Computed values

Q: What does DFT-PBEsol give for sodium ytterbium sulfide (NaYbS₂) in R3̄m?
A: The mean atomic volume is 21.3 Å³/atom.
Measurements on it find a volume of 21.68 Å³/atom (293 K, diffraction).

Task: estimate the DFT-PBE result for Sr2PtO2S2 in I4/mmm.
Answer: mean atomic volume 18.6 Å³/atom